1. Mn2GeO5 in Cc: r²SCAN+U+rVV10 largest atom-resolved magnetic moment 3.37 μ_B, μ_0M_s 1.16 T, energy of the lowest non-ferromagnetic order relative to the ferromagnetic state 2 meV per magnetic atom
2. Sr2VO4 in I4/mmm: r²SCAN+U mean atomic volume 13.2 Å³ per atom
3. Ac3BiTe6 in R-3c: r²SCAN+rVV10 net magnetic moment μ 0.00 Bohr magnetons per atom
4. LaYTi2O6 in P21/m: r²SCAN formation energy from the elements -3.51 eV/atom
5. BiNi5Te3 in Fm-3m: GGA-PBEsol mean atomic volume 19.6 Å³ per atom
6. LaLuF6 in Pmn21: r²SCAN bulk modulus 102 GPa
7. Lu2CSb in P63/mmc: r²SCAN ρ 9.95 g/cc, ΔE vs. competing phases 25 meV/atom, atomization energy per atom 5.54 eV/atom, density of states at the Fermi level 0.26 per eV per atom
8. CeCo2P2 in I4/mmm: r²SCAN shear modulus 108.6 GPa, elastic modulus (E) 258 GPa
9. K2MgFeF6 in Immm: r²SCAN+U mean atomic volume 13.3 Å³ per atom
10. Ni3B in Pnma: r²SCAN shear modulus 89 GPa, elastic modulus (E) 240 GPa
11. SnAs2O7 in C2: r²SCAN, Reuss's bound at 300 K B_R (300 K, r2SCAN) 88.3 GPa
12. oxovanadium(V) phosphate in P4/n: r²SCAN+rVV10 mean atomic volume 10.9 Å³ per atom [measured: VO(PO4) (Pnma): volume 11.87 Å³/atom (diffraction)]
13. filled skutterudite ThFe4P12: GGA-PBE ρ 5.77 g/cc, ΔE vs. competing phases -63 meV/atom, atomization energy per atom 4.67 eV/atom
14. YNi4Si2 in P42/mnm, NM calculation: r²SCAN mean atomic volume 13.2 Å³ per atom
15. SrMg2As2 in I4/mmm: HSEsol calculated direct band gap 1.67 eV, ρ 4.00 g/cc, ΔE vs. competing phases 132 meV/atom
16. CrB-type NdGa: GGA-PBE formation energy from the elements -0.59 eV/atom